Simulation summary

Task: estimate the DFT-r2SCAN result for CdZn2In2O6 (R3m) (at 10 GPa) (remark: without LO-TO splitting).
Answer: highest phonon wavenumber at q = 0 (without LO–TO splitting) 739 cm⁻¹

Q: What does r2SCAN+D3(BJ)-ATM give for MgHfF6 (C2/m)?
A: The average electronic part of the relative permittivity is 1.981 and the static refractive index n(0) averaged over directions is 1.407.

Q: What does PET-MAD-S 1.6 (machine-learned potential) give for CaGeF6 (R-3)?
A: The elastic stiffness constant C$_{44}$ is 32.80 GPa, the VRH Poisson's ratio is 0.044, the longitudinal sound speed in the polycrystalline material is 3.342 km/s, the transverse elastic wave velocity in the polycrystal is 2.308 km/s and the Debye temperature from elastic wave velocities is 308.9 K.

Q: What does r2SCAN-L give for ordered Mg$_{0.5}$Hg$_{0.5}$Te (Pmn2$_{1}$, No. 31)?
A: The atomic volume is 32.2 Å³ per atom.

Task: estimate the LC-ωPBE result for AsTeCl (P6$_{3}$mc, No. 186).
Answer: calculated electronic band gap 5.63 eV

Task: estimate the DFT-HSE06 result for HfNiGe2 (P4/nmm).
Answer: bulk modulus B$_{0}$ 133 GPa

Q: What does DFT-HSE06 give for NaTlS (P4/nmm, No. 129)?
A: The calculated electronic band gap is 1.88 eV.

Q: What does DFT-HSE06 give for Sr$_{2}$HfZrO$_{6}$ (Pm, No. 6)?
A: The calculated minimum direct energy gap is 5.190 eV.

Q: What does rVV10 give for YHBr$_{2}$ (P6$_{3}$/mmc, No. 194) (biaxially strained by -1.2% in the (0001) plane)?
A: The energy difference ΔE with respect to the unstrained lattice is 2.413 meV per atom and the average in-plane normal stress (+ tensile, − compressive) is -1.471 GPa.

Q: What does r2SCAN+D3(BJ) give for 1T-VS$_{2}$ (P$\bar{3}$m1, No. 164) (applied [11$\bar{2}$0]–[0001] shear of +2.25%)?
A: The magnetic moment per atom is 0.33 Bohr magnetons per atom.

Task: estimate the DFT-HSE06 result for HfPd (Cmcm, No. 63).
Answer: ΔE$_{f}$ -0.79 eV atom⁻¹
Experimentally, it has a formation enthalpy of -134.8 kJ/mol, or -0.6986 eV/atom (high-temperature mixing calorimetry at 1400 K).

Q: What does r2SCAN+rVV10 give for MoTlOCl$_{4}$ (C2, No. 5)?
A: The lattice parameter a is 11.80 Å, the cell length b is 4.043 Å, the unit-cell parameter c is 7.333 Å, the theoretical density is 4.617 g/cc, the avg. NN distance r$_{NN}$ is 2.287 Å and the ∠(a, c) of the conventional cell is 109.6 °.

Task: estimate the MACE-MPA-0 (machine-learned potential) result for CaO2 (Immm).
Answer: atomic volume 13.1 Å³ per atom

Q: What does DFT-PBEsol give for VH$_{4}$O$_{2}$BrCl (Cm, No. 8) (remark: not the ground state; doubtful: the cell and its end members may not have kept one structure)?
A: The formation energy referenced to the C2/m phases of VH$_{4}$O$_{2}$Cl$_{2}$ and VH$_{4}$O$_{2}$Br$_{2}$ is 2.717 meV per atom.

Q: What does LDA (VWN) give for FeMn (Pm-3m)?
A: The mean density of states in a window of roughly ±0.2 eV centred on E$_{F}$ is 1.262 states/eV per atom, the average electron speed at the Fermi level is 2.954 10⁵ m/s, the spin polarisation of the electronic states near the Fermi level is 47.05 % and the largest atomic spin magnetic moment is 1.818 Bohr magnetons.

Task: estimate the DFT-PBEsol result for Cu$_{3}$Ir$_{4}$Si$_{2}$ (P$\bar{3}$m1, No. 164) (remark: without LO-TO splitting).
Answer: highest phonon wavenumber at q = 0 (without LO–TO splitting) 326 cm⁻¹

Q: What does PET-OMat-S (machine-learned potential) give for Sn5C2Ge3 (Cm)?
A: The softest optical mode frequency at q = 0 (negative if unstable) is 44.60 cm⁻¹.

Q: What does DFT-PBEsol give for Mg$_{2}$Ir$_{2}$Al (Immm, No. 71)?
A: The mean density of states in a window of roughly ±0.2 eV centred on E$_{F}$ is 0.423 states/eV per atom, the Hill-averaged shear modulus G$_{H}$ is 54.23 GPa, the Hill Young's modulus E$_{H}$ is 142.0 GPa, the intraband plasma frequency ω$_{p}$ (isotropic average) is 4.309 eV, the mean ρ$_{0}$ × λ over crystal directions is 16.64 10⁻¹⁶ Ω m² and the VRH Poisson's ratio is 0.309.

Q: What does HSEsol give for Y$_{2}$TeH$_{4}$ (R$\bar{3}$m, No. 166)?
A: The bulk modulus B$_{0}$ is 83 GPa.

Q: What does r2SCAN+SOC give for CdCuOS (P4/nmm, No. 129) (biaxially strained by +1.5% in the (100) plane)?
A: The mean density of states in a window of roughly ±0.2 eV centred on E$_{F}$ is 0.243 states/eV per atom, the energy difference ΔE with respect to the unstrained lattice is 2.093 meV per atom and the average in-plane normal stress (+ tensile, − compressive) is 1.514 GPa.

Q: What does DFT-r2SCAN give for ordered Ge$_{0.5}$Si$_{0.5}$S$_{2}$ (I$\bar{4}$, No. 82)?
A: The directionally averaged hole effective mass (harmonic mean) is 1.213 m₀, the Hill-averaged shear modulus G$_{H}$ is 19.10 GPa, the Hill Young's modulus E$_{H}$ is 46.46 GPa, the elastic stiffness constant C$_{11}$ is 52.97 GPa and the elastic stiffness constant C$_{12}$ is -1.62 GPa.

Q: What does rVV10 give for Mo<sub>2</sub>TiWS<sub>8</sub> (P-6m2)?
A: The softest optical mode frequency at q = 0 (negative if unstable) is 18.76 cm⁻¹.

Task: estimate the PET-OMAD-S (machine-learned potential) result for SrFe$_{2}$P$_{2}$ (I4/mmm, No. 139).
Answer: bulk modulus B$_{0}$ 90 GPa

Task: estimate the GW (G0W0@HSE06) result for RbCaBr3 (Pm-3m).
Answer: calculated electronic band gap 6.87 eV